## Mn2N (P63/mmc), at 4 GPa
DFT (r2SCAN) results
calculated band-gap energy: 0.0 eV

## C54 titanium digermanide
MS-PBEl results
volume per atom: 16 Å^3/atom
expt.: volume = 15.97 Å³/atom (diffraction)

## rubidium tetrachloropalladate (Rb2PdCl4) (P4/mmm, #123), at the lattice parameters of K2PdCl4
AM05 results
calculated E_g^dir: 1.600 eV

## KSrTi2O6 (P4/mmm)
DFT (PBEsol) results
volume per atom: 12 Å^3/atom

## CaIn2PbBr6 (R3, #146)
rev-vdW-DF2 results
m_h* (harmonic average over directions): 2.412 m₀

## Sc4SnC2Sb (P-6m2, #187)
HSE12s results
density of electronic states g(E) within roughly 0.2 eV on either side of the Fermi level: 0.282 states/eV per atom

## Cs2PbZnF6 (Fm-3m, #225)
optB88-vdW results
volume per atom: 19 Å^3/atom

## Mo2ZrS3Te3 (P3m1)
AM05+SOC results
density of electronic states g(E) within roughly 0.2 eV on either side of the Fermi level: 0.454 states/eV per atom

## ordered Cd0.6Hg0.4Se0.2Te0.8 (R3m, #160), biaxially strained by -0.8% in the (10-10) plane
DFT (r2SCAN) results
unit-cell edge length c: 55.59 Å
density ρ: 6.528 g/cc
mean nearest-neighbour distance: 2.782 Å
minimum first-shell coordination distance d_min of Cd: 2.730 Å
longest Cd bond length in the first coordination shell: 2.839 Å
out-of-plane strain normal to (10-10): 0.818 %

## In6S2Se2Te5 (C2/m, #12)
OFR2 results
density of electronic states g(E) within roughly 0.4 eV on either side of the Fermi level: 0.245 states/eV per atom

## ZrWSn2Se4S4 (P-1, #2)
BEEF-vdW results
remark: doubtful: the cell and its end members may not have kept one structure
energy of mixing ΔE_mix (reference states: ZrWSn2S8 and ZrWSn2Se8, both in space group C2/m): -0.068 meV/atom

## LaPdSi (I41md, #109)
DFT (PBEsol) results
lowest q = 0 optical phonon frequency ν_opt (minus sign if imaginary): 73.30 cm^-1

## β-tungsten monoboride (Cmcm, #63), uniaxial strain ε = +1.2% along [010]
DFT (r2SCAN) results
lowest q = 0 optical phonon frequency ν_opt (minus sign if imaginary): 147.7 cm^-1

## Ge6STe5 (C2/m, #12)
DFT (PBEsol) results
average distance from the Ge site to its 6 nearest neighbors: 2.909 Å

## Cu2ZnSiSeSTe2 (Cm)
DFT (LDA) results
formation energy per atom: -0.3 eV per atom

## HgTl2F2 (I4/mmm, #139)
DFT (r2SCAN) results
volume per atom: 25 Å^3/atom

## ordered Mg0.5Zn0.5S0.75Te0.25 (P3m1, #156), under 2 GPa pressure
PET-MAD-S 1.6 (machine-learned potential) results
lowest q = 0 optical phonon frequency ν_opt (minus sign if imaginary): 36.60 cm^-1

## NaAg3HfS4 (P-43m, #215), shear strain of +3.38% between the [001] and [110] directions
DFT (PBEsol) results
calculated band-gap energy: 1.3 eV

## NaYO2 (P63/mmc), -1% uniaxial strain along [11-20]
DFT (r2SCAN) results
remark: without LO-TO splitting
highest-frequency Γ mode without LO–TO splitting: 538 cm^-1

## AgRhS2 (R-3m, #166)
DFT (r2SCAN) results
CBM effective mass: 0.30 m₀

## Hf2ZrN (Cmmm, #65), uniaxial strain ε = +1.2% along [010]
hybrid DFT (HSE06) results
remark: without LO-TO splitting
highest-frequency Γ mode without LO–TO splitting: 629 cm^-1

## ZrMoSi (P-62m, #189)
OFR2 results
density of electronic states g(E) within roughly 0.2 eV on either side of the Fermi level: 1.101 states/eV per atom

## HgSiTe (P3m1)
r2SCAN+rVV10 results
density of electronic states g(E) within roughly 0.4 eV on either side of the Fermi level: 0.323 states/eV per atom
highest zone-center phonon frequency of the computed cell: 257.8 cm^-1

## CsCoS2 (Immm, #71), uniaxial strain ε = -3.6% along [001]
DFT (r2SCAN) results
volume per atom: 29 Å^3/atom